Simulation summary

Hf$_{3}$TaC [Pm$\bar{3}$m]; LDA+SOC; DOS within ~0.2 eV of E$_{F}$: 0.915 states/eV per atom
Pd$_{7}$Cd [Fm$\bar{3}$m], uniaxially strained by -2.4% along [110]; MACE-MPA-0 (machine-learned potential); average volume per atom: 16 Å^3/atom
nickel germanide (NiGe) [P4/nmm]; HSE06; average volume per atom: 13 Å^3/atom [lab value: NiGe (Pnma): volume = 13.40 Å³/atom (diffraction)]
CsNaSe [P$\bar{6}$m2]; HSE06; bulk modulus B: 17 GPa
CsK$_{3}$AuCl$_{3}$ [Pm$\bar{3}$m]; MACE-MPA-0 (machine-learned potential); formation energy from the elements: -1.6 eV atom⁻¹
Hf$_{2}$WPd [P4/mmm], uniaxially strained by +1.5% along [110]; PET-OMat-S (machine-learned potential) (remark: without LO-TO splitting); ω$_{max}$(Γ): 168 cm^-1
Ca$_{4}$PBiCl$_{2}$ [P2/m]; LDA (remark: doubtful); CBM effective mass: 0.30 m0
WMoCrC$_{3}$ [P$\bar{6}$]; PET-OMat-S (machine-learned potential) (remark: without LO-TO splitting); ω$_{max}$(Γ): 676 cm^-1
HfMoS3Te [P3m1]; rVV10; lowest Γ-point phonon frequency excluding acoustic modes (imaginary reported as negative): 21.83 cm^-1
ScInS3 [Cmc21]; DD-r²SCANH; computed energy band gap: 3.0 eV
SrPbBr$_{4}$ [P2/m]; r²SCAN+rVV10; lattice parameter along the a axis: 6.193 Å; unit cell dimension b: 4.473 Å; unit-cell parameter c: 7.765 Å; density: 4.743 g/cm³; mean nearest-neighbor separation: 3.042 Å; average distance from Pb to its 6 nearest neighbors: 3.043 Å
TaIrNi [P6$_{3}$/mmc]; LDA; DOS within ~0.2 eV of E$_{F}$: 0.263 states/eV per atom
rhombohedral barium strontium hafnium oxide BaSrHf₂O₆ [R3], at p = 2.5 GPa; optB88-vdW; computed energy band gap: 4.5 eV
V$_{3}$Mo$_{2}$ [R$\bar{3}$m], at 12 GPa; HSE06 (remark: without LO-TO splitting); ω$_{max}$(Γ): 307 cm^-1
Sn2CdO2Cl2 [C2/m], on the lattice of Sn2ZnO2Cl2; r²SCAN+rVV10; lowest Γ-point phonon frequency excluding acoustic modes (imaginary reported as negative): 59.07 cm^-1
Cu10InSn [C2/m]; PET-MAD-S 1.6 (machine-learned potential) (remark: without LO-TO splitting); ω$_{max}$(Γ): 230 cm^-1
InGaTe$_{2}$S [Cm]; BEEF-vdW; average volume per atom: 32 Å^3/atom
indium niobate (InNbO$_{4}$) [Pnc2], biaxial ε$_{∥}$ = -2.4%, (001) plane; r2SCAN; lowest Γ-point phonon frequency excluding acoustic modes (imaginary reported as negative): 129.7 cm^-1; average electronic part of the relative permittivity: 4.754; orientationally averaged refractive index in the long-wavelength limit: 2.180
FeCoB2 [Imm2]; PBEsol; bulk modulus B: 277 GPa
CaZnHg$_{4}$Se$_{4}$Te$_{2}$ [Cm], at 4 GPa; PBEsol; lattice parameter along the a axis: 7.433 Å; unit cell dimension b: 12.86 Å; unit-cell parameter c: 7.084 Å; density: 7.254 g/cm³; mean nearest-neighbor separation: 2.545 Å; mean Ca-site bond distance (CN = 4): 2.750 Å
InGeO$_{3}$ [P$\bar{3}$1m]; LDA; hole effective mass m$_{h}$* harmonically averaged over directions: 0.808 m0; modulus of rigidity (Hill average): 45.35 GPa; Young's modulus (Voigt–Reuss–Hill average): 120.3 GPa; elastic constant C$_{11}$: 219.9 GPa; elastic constant C$_{12}$: 91.92 GPa; elastic constant C$_{13}$: 74.06 GPa
gamma-magnesium orthogermanate, biaxial ε$_{∥}$ = -1%, (001) plane; r2SCAN; density: 4.439 g/cm³; mean nearest-neighbor separation: 1.854 Å; minimum first-shell coordination distance d$_{min}$ of Ge: 1.777 Å; maximum first-shell Ge–neighbour separation r$_{max}$: 1.777 Å; strain perpendicular to the (001) plane: 0.805 % [lab value: unstrained Mg2GeO4 (spinel, Fd-3m): density = 4.38 g/cm³]
BeZn$_{5}$S$_{6}$ [P3m1]; PBEsol; elastic constant C$_{13}$: 47.20 GPa; elastic constant C$_{33}$: 164.0 GPa; elastic constant C$_{44}$: 30.82 GPa; ν$_{H}$: 0.304; v$_{L}$ (polycrystal): 5.699 km/s; aggregate shear-wave velocity V$_{S}$: 3.021 km/s
W$_{2}$TiSi$_{2}$C$_{5}$ [R3m]; PET-MAD-S 1.6 (machine-learned potential); bulk modulus B: 207 GPa